Calculated properties

- ordered Hf₀.₇₅Zr₀.₂₅O₂ (P-4m2): PBE0@PBE computed band gap 7.02 eV
- Cs₂WCl₆ (Fm-3m), at the lattice parameters of Rb₂WCl₆: PW91 computed band gap 0.00 eV
- ZrSiO₄ (P-42₁m): PBE0@PBE computed band gap 5.53 eV [experiment: ZrSiO4 (phase not stated): band gap = 6.5 eV (approximate)]
- Zn₂NBr (Pnma): HSE06@PBE computed band gap 3.07 eV [experiment: Zn2NBr (Pna21): band gap = 3.28 eV]
- AlB2N3 (Cmc21), at 4 GPa: GLLB-SC computed band gap 6.99 eV
- WNbMo₂ (C2/m), at the lattice parameters of TaNbMo₂: DFT-PBEsol computed band gap 0.00 eV
- Pb2SSe (P-1): DFT (LDA) computed band gap 0.28 eV [experiment: PbS0.5Se0.5 (alloy, Fm-3m): band gap = 0.33 eV (300 K)]
- GaAl7P8 (Pm), -1% uniaxial strain along [010]: DFT-PBEsol computed band gap 1.57 eV
- In6Te2Se3S (Cm), -3% biaxial strain in the (010) plane: PBE+D3(BJ) computed band gap 0.26 eV
- cubic CsPbF₃, under biaxial strain of -1% in the (001) plane: DFT-PBE computed band gap 2.76 eV
- In₂PN (P-4m2), at a pressure of 2 GPa: HSEsol computed band gap 0.00 eV
- TaNb₃CO₃ (R3m), at the lattice parameters of TaNb₃CN₃: DFT-PBE computed band gap 0.00 eV
- GeSiO4 (P-6m2), at 2 GPa: DFT (r2SCAN) computed band gap 5.17 eV
- ZrAsBr, 2D slab: DFT-PBE computed band gap 1.79 eV
- Nb₃W₄Mo (Cmm2), +2% biaxial (001) strain at constant perpendicular cell length: vdW-DF computed band gap 0.00 eV
- Ga3AlP4 (R3m): DFT-PBE computed band gap 1.53 eV